Calculated properties

## C3 Nb1 V2 W1 (R3m, no. 160)
MS-PBEl results
calculated band gap: 0.0 eV

## Mo (Fm-3m)
optB88-vdW results
volume: 16 Å³/atom
measured: Mo (Im-3m): volume = 15.59 Å³/atom (diffraction)

## Fe2Si8As3P5 (P1), P1 order with 47% unlike pairs
MS0 results
remark: doubtful: it includes the strain energy of another functional's geometry
energy relative to the P1 order with 58% unlike pairs: 4.448 meV/atom

## Co3 Fe3 Mn1 Pt1 (Pmm2, no. 25), ε_biax = +1.6% in the (010) plane
BEEF-vdW results
volume: 13 Å³/atom

## Co1 Ga2 Hg1 Sr1 (P4/mmm, no. 123)
PBEsol+DMFT results
calculated band gap: 0.0 eV

## Mo1 O8 Pb1 Tl2 W1 (R3m, no. 160)
BLYP results
mean electron effective mass: 1.08 m_e

## Ta2AlC MAX phase (P63/mmc)
CHGNet 0.3.0 (machine-learned potential) results
volume: 15 Å³/atom

## Cd1 N2 W1 (P6_3/mmc, no. 194)
PBEsol results
volume: 11 Å³/atom

## Cu7 Ni1 (I4/mmm, no. 139)
PBEsol results
formation energy: 0.0 eV/atom

## Al2 As7 Ga5 In1 Sb1 (Pm, no. 6), +1% axial strain in the [001] direction
vdW-DF3-opt2 results
energy relative to the unstrained cell: 0.705 meV/atom
uniaxial stress, positive in tension: 1.029 GPa

## lithium trisilicate (Pbcm, no. 57), +0.8% axial strain in the [100] direction
HSE06 results
mean electron effective mass: 0.55 m_e

## Cu1 In4 S1 Sb4 (R3m, no. 160)
PBEsol results
formation energy: 0.0 eV/atom

## BaSrBi4O12 (C2/m), -1.6% biaxial strain in the (001) plane
r2SCAN results
calculated band gap: 1.8 eV

## Ag1 Al1 Pt1 Rh1 (F-43m, no. 216)
HSE06 results
density of states within about 0.2 eV of the Fermi level: 0.392 states/eV per atom
mean Fermi velocity: 6.532 10⁵ m/s

## Fe1 S3 U1 (Cmcm, no. 63), +0.8% axial strain in the [001] direction
r2SCAN results
remark: doubtful: the cell isn't fully relaxed
density of states within about 0.2 eV of the Fermi level: 0.192 states/eV per atom
spin polarisation near the Fermi level: 45.95 %
largest spin moment on one atom: 3.432 μB
energy relative to the unstrained cell: 0.350 meV/atom
uniaxial stress, positive in tension: 0.518 GPa

## PbS2 (P42/nmc)
r2SCAN+D3(BJ) results
remark: doubtful: it relaxed to a cell whose proportions differ from the given one's by over 8%
shear modulus (Hill average): 11.29 GPa
Young's modulus (Hill average): 30.16 GPa
elastic constant C11: 75.31 GPa
elastic constant C12: 18.67 GPa
elastic constant C13: 26.91 GPa
elastic constant C33: 25.68 GPa

## Au1 Br2 I3 Tl2 (P-1, no. 2)
evGW0@r2SCAN results
calculated smallest direct gap: 1.273 eV

## magnesium manganese(III) oxide (Fd-3m, no. 227), lattice fixed to that of MgNi2O4
PBEsol results
calculated band gap: 0.0 eV

## Sn1 Te4 Ti1 (Cmc2_1, no. 36)
HSE06 results
calculated smallest direct gap: 0.683 eV

## Te5 Tl2 (C2/m, no. 12)
HSE06 results
remark: doubtful
calculated band gap: 0.3 eV

## zirconium disulphide (R-3m, no. 166)
r2SCAN+D3(BJ) results
lattice constant a: 3.672 Å
lattice constant c: 35.40 Å
density: 3.744 g/cm³
mean distance to the nearest neighbour: 2.563 Å
measured: ZrS2 (P-3m1): density = 3.82 g/cm³ (pycnometry)

## Cr1 P4 V3 (Pm, no. 6), ε_biax = -1% in the (001) plane
r2SCAN results
remark: doubtful: the average over energy may be far from the value at the Fermi level itself, and can even change the other way
density of states within about 0.2 eV of the Fermi level: 0.511 states/eV per atom

## Mg3HfCo8 (P3m1)
MS-B86bl results
remark: doubtful: it includes the strain energy of another functional's geometry
formation energy: -0.1 eV/atom

## tricobalt nitride (P6_322, no. 182), (11-20) plane strained biaxially by -1.5%, remaining dimensions unchanged
PBEsol+DMFT results
largest lasting moment of a d shell in the paramagnet: 0.465 μB
largest instantaneous moment of a d shell: 1.536 μB
mass enhancement of the quasiparticles: 1.949

## AuCu2GaS4 (I-42m), -1% biaxial strain in the (001) plane
PBEsol results
density of states within about 0.2 eV of the Fermi level: 0.630 states/eV per atom
energy relative to the unstrained cell: 0.785 meV/atom
mean in-plane stress, positive in tension: -0.654 GPa

## O4 Rb3 Re1 (Imm2, no. 44), lattice fixed to that of Cs3ReO4
TASK results
remark: doubtful
hole mass (harmonic mean over directions): 6.309 m_e

## xenon (Im-3m, no. 229), pressurized to 0.5 GPa
HSE06+D3 results
calculated smallest direct gap: 7.401 eV
median energy of the optical transitions: 11.30 eV
measured: Xe (Fm-3m) at ambient pressure: band gap = 9.3 eV (exciton series limit in absorption and reflection)

## Co7 Mn1 (Fm-3m, no. 225), ε_biax = +2% in the (001) plane
PBEsol results
volume: 11 Å³/atom

## N6 Ti1 W5 (P3m1, no. 156)
PBEsol results
remark: without LO-TO splitting
highest zone-center phonon frequency: 754 cm-1

## B1 In2 N5 Sc2 (R3m, no. 160)
PBEsol results
calculated smallest direct gap: 1.368 eV

## Al1 N1 Y3 (Pm-3m, no. 221)
N12 results
bulk modulus: 97 GPa

## As1 In1 K1 (C2/m, no. 12), lattice fixed to that of RbInAs
PBEsol results
remark: doubtful: the gap is so narrow that the bands may be inverted
mean electron effective mass: 0.15 m_e